Simulation summary

| Crystal | Symmetry | System | experimental value | Theory | Remark | Magnetic moment [μB/atom] |
|---|---|---|---|---|---|---|
| rhombohedral La$_2$MnNiO$_6$ | R$\bar{3}$ | - | La2MnNiO6 (P21/c): saturation moment per atom = 0.42 μB (polycrystal, magnetization at 5 K) | PBEsol+SOC | - | 0.50 |
| NiPt$_3$ | Pmmm | - | - | DFT (r2SCAN) | - | 0.53 |
| Zr$_2$VAl$_3$ | R$\bar{3}$m | - | - | hybrid DFT (HSE06) | - | 0.30 |
| Fe$_7$Al$_2$ | P$\bar{3}$m1 | P = 6 GPa | - | DFT-PBEsol | - | 1.43 |
| Mn$_4$CP | I422 | lattice fixed to that of Mn$_4$BC | - | MS-B86bl | - | 0.44 |
| Co$_2$MnSb | Fm$\bar{3}$m | lattice fixed to that of Co$_2$MnGa | - | WC | - | 1.33 |
| NbMo2CrO6 | R3 | - | - | vdW-DF-cx | doubtful | 0.09 |
| FeNO$_2$F$_6$ | Cmmm | P = 6 GPa | - | PBEsol+SOC | - | 0.30 |
| HfVBr$_6$ | P$\bar{3}$1m | - | - | r2SCAN+D3(BJ) | - | 0.00 |
| Sc$_3$Rh$_3$FeCo$_2$Cd$_3$ | Imm2 | - | - | DFT-PBEsol | - | 0.23 |
| FeIr7 | Fm-3m | - | - | DFT-PBEsol | not the ground state | 0.39 |
| TiCu$_2$Co$_2$ | I4/mmm | - | - | LDA+SOC | - | 0.53 |
| FeAgO$_4$ | I$\bar{4}$ | lattice fixed to that of RuAgO$_4$ | - | OFR2 | - | 0.18 |
| NiRhF6 | R-3 | - | - | r2SCAN+rVV10 | - | 0.38 |
| CsRb$_2$MnO$_4$ | I$\bar{4}$ | lattice fixed to that of CsRb$_2$ReO$_4$ | - | HISS | - | 0.25 |
| TiFeB$_2$ | Amm2 | - | - | PBEsol+SOC | - | 0.44 |
| LaPdMnGe$_2$ | I$\bar{4}$m2 | P = 10 GPa | - | BEEF-vdW | - | 0.74 |
| La2Mn2O3Te2 | I4/mmm | - | - | hybrid DFT (HSE06) | - | 0.00 |
| CrAuSe$_4$ | P2/m | - | - | DFT-PBEsol | - | 0.00 |
| MgRuAl | Pmmm | - | - | N12 | - | 0.04 |
| B20 MnGe | - | P = 10 GPa | MnGe (cubic B20 (FeSi type), P213) at ambient pressure: saturation moment per atom = 1 μB (ceramic, high-field magnetisation) | DFT (r2SCAN) | - | 1.09 |
| WMo2Co2 | I4mm | - | - | hybrid DFT (HSE06) | - | 0.51 |
| Ta$_3$Ni | Pm$\bar{3}$n | lattice fixed to that of Ta$_3$Pd | - | DFT (r2SCAN) | - | 0.00 |
| Ca2Co3Au | R-3m | +1% biaxial strain in the (10-10) plane | - | hybrid DFT (HSE06) | - | 0.73 |